compound; space group; case; method; remark; result; experiment
AgAuO8Re2; I-4, tetragonal; -; PW91; doubtful: it includes the strain energy of another functional's geometry; energy of formation -1.13 eV/atom; -
n = 2 Ruddlesden–Popper O7Sr3Ti2; -; +1% biaxial strain in the (001) plane; rigid-ion Morse (force field); -; "energy relative to the unstrained cell 1.683 meV/atom; mean in-plane stress, positive in tension 2.018 GPa"; -
tetragonal magnesium orthotitanate; -; -1.5% biaxial strain in the (001) plane; r2SCAN; -; theoretical smallest direct gap 4.062 eV; -
Cu3Ni2; C2/m, monoclinic; -; optB88-vdW; -; theoretical band gap 0.00 eV; -
B4N3P; P-6m2, hexagonal; -; r²SCAN+D3(BJ); doubtful: it includes the strain energy of another functional's geometry; energy of formation -0.36 eV/atom; -
4H-silicon carbide; P63mc, hexagonal; +1.6% uniaxial strain along [1-100]; non-SCC DFTB (tight binding); without LO-TO splitting; top optical phonon 791 cm-1; unstrained SiC (3-layer polytype, F-43m): highest zone-centre phonon 795 cm⁻¹ (Raman)
VO2; Imma; spins ferromagnetic; PBEsol; -; "lattice constant a 3.797 Å; lattice constant b 5.870 Å; lattice constant c 8.389 Å; density 2.946 g/cm³; mean distance to the nearest neighbour 1.791 Å"; VO2 (P21/c): density 4.68 g/cm³
PdPtSi2; Pmn21, orthorhombic; -3% biaxial strain in the (001) plane, other dimensions held; LDA; -; "density of states within about 0.2 eV of the Fermi level 0.226 states/eV per atom; energy relative to the unstrained cell 37.61 meV/atom; mean in-plane stress, positive in tension -14.85 GPa"; -
CaIrO3-type gallium oxide; -; -; r²SCAN+D3(BJ); doubtful: it includes the strain energy of another functional's geometry; energy of formation -1.86 eV/atom; Ga2O3 (C2/m): formation enthalpy -1100 kJ/mol, or -2.2 eV/atom (298 K)
As3B2Sb; P-6m2, hexagonal; +1% biaxial strain in the (0001) plane; PBE+D3(BJ); -; theoretical band gap 0.00 eV; -
InGa3Al2As6; C2; -; PBE; -; hole mass (harmonic mean over directions) 0.094 m_e; -
body-centered cubic lanthanum; -; -; PBE; -; volume 38.0 Å³/atom; La (Fm-3m): volume 37.30 Å³/atom (diffraction)
Ag2Co5Cu; P3m1, trigonal; -1.5% biaxial strain in the (0001) plane; PBEsol; -; "density of states within about 0.2 eV of the Fermi level 0.804 states/eV per atom; spin polarisation near the Fermi level -59.69 %; largest spin moment on one atom 1.638 μB; energy relative to the unstrained cell 7.399 meV/atom; mean in-plane stress, positive in tension -6.605 GPa"; -
Fe2Co2Pd; I4mm; -; LDA; -; volume 11.4 Å³/atom; -
S4SnTi; -; two-dimensional crystal, -1% biaxial strain in its plane; PBE; -; electron affinity 6.29 eV; -
B2N3Sc; R32, rhombohedral; -; r2SCAN; doubtful: it includes the strain energy of another functional's geometry; energy of formation -0.96 eV/atom; -
alpha-quartz silica; -; +1.2% biaxial strain in the (10-10) plane; vdW-DF-cx; -; theoretical band gap 5.75 eV; unstrained SiO2 (hexagonal, P3121): band gap 8.9 eV (direct)
monoclinic titanium monoxide; -; +2% biaxial strain in the (001) plane, other dimensions held; PBEsol; -; theoretical band gap 0.00 eV; -
AlB3N4; Imm2; at 3 GPa; PBE+D3(BJ); -; lowest optical phonon at the zone centre (negative if imaginary) -215.2 cm⁻¹; -
SiWO5; I4mm; on the lattice of GeWO5; r2SCAN; -; "mean distance to the nearest neighbour 1.771 Å; mean distance from the Si site to its 5 nearest neighbours 1.765 Å"; -
ordered SrW0.5Mo0.5O3; Fm-3m, cubic; -; PBEsol+U; -; net moment 0.20 μB/atom; -
ordered Ga0.5Al1.5BN3; P3m1, trigonal; -; GW (G0W0@PBE); -; theoretical smallest direct gap 5.033 eV; -
MnO8Pt3; C2/m, monoclinic; +0.75% biaxial strain in the (001) plane; PBE; -; volume 10.7 Å³/atom; -
thallium arsenic selenide (Tl3AsSe3); R3m, rhombohedral; at 1 GPa; r2SCAN; -; theoretical band gap 0.79 eV; Tl3AsSe3 (R3m) at ambient pressure: band gap 1.3 eV
MoNb; R-3m, rhombohedral; -; r2SCAN; -; energy of formation 0.27 eV/atom; -
Ni4O8SnTi; F-43m, cubic; -; RPBE; not the ground state; net moment 0.57 μB/atom; -
hcp Ta; P63/mmc; -; EAM (force field); doubtful: it relaxed to a cell whose proportions differ from the given one's by over 8%; volume 17.7 Å³/atom; Ta (P-421m): volume 18.41 Å³/atom (diffraction)
Mg4TiSnO8; F-43m; -; MACE-MPA-0 (machine-learned potential); -; bulk modulus 145 GPa; -
cubic ClCsO4; -; -0.5% uniaxial strain along [110]; MACE-MPA-0+D3(BJ) (machine-learned potential); -; volume 21.0 Å³/atom; unstrained ClCsO4 (F-43m): volume 21.01 Å³/atom (diffraction)
BaBrNNa2; P4/mmm, tetragonal; -; PBE+D3(BJ); -; density of states within about 0.2 eV of the Fermi level 0.313 states/eV per atom; -
ordered Hf0.5Zr0.25Ti0.25N; P2/m, monoclinic; +2% biaxial strain in the (001) plane; optB88-vdW; -; density of states within about 0.2 eV of the Fermi level 0.367 states/eV per atom; -
SnSi6Ge7; R3; +1.6% biaxial strain in the (0001) plane, other dimensions held; PBEsol; -; "mean distance to the nearest neighbour 2.437 Å; shortest distance from Ge to its first shell of neighbours 2.419 Å; longest distance from Ge to its first shell of neighbours 2.634 Å"; -